| crystal | symmetry | system | functional | result | measured |
|---|---|---|---|---|---|
| La$_{2}$Fe$_{2}$O$_{3}$S$_{2}$ | I4/mmm, no. 139 | spin-polarized, FM | GGA-PBEsol | lattice parameter a 3.944 Å; lattice constant c 17.59 Å; density ρ 6.088 g/cc; average distance from each atom to its closest neighbor 2.261 Å | La2Fe2O3S2 (I4/mmm): a = 4.042, c = 17.929 Å (powder XRD) |
| TaCo$_{6}$Cu | P4/mmm, no. 123 | uniaxially strained by +1% along [001] | PBEsol+DMFT | calculated electronic band gap 0.00 eV | - |
| Lu$_{4}$AlSiNO$_{8}$ | P2$_{1}$/c, no. 14 | - | GGA-PBEsol | mean radius of the first coordination shell around the lutetium site 2.273 Å | - |
| Mn$_{3}$PtN | P$\bar{4}$m2, no. 115 | - | r²SCAN | formation energy -0.68 eV atom⁻¹ | - |
| Zn2SiO4 | I4/mmm | - | MACE-MPA-0 (machine-learned potential) | formation energy -1.73 eV atom⁻¹ | Zn2SiO4 (R-3): formation enthalpy -1636.7 kJ/mol (298 K) |
| SnVMoS$_{6}$ | P3m1, no. 156 | - | rev-vdW-DF2 | net magnetic moment μ 0.12 μB/atom | - |
| LiHfIrSn | F$\bar{4}$3m, no. 216 | - | PET-OMat-S (machine-learned potential) | formation energy -0.75 eV atom⁻¹ | - |
| FePtNi$_{2}$ | P4/mmm, no. 123 | - | GGA-PBEsol | calculated electronic band gap 0.00 eV | - |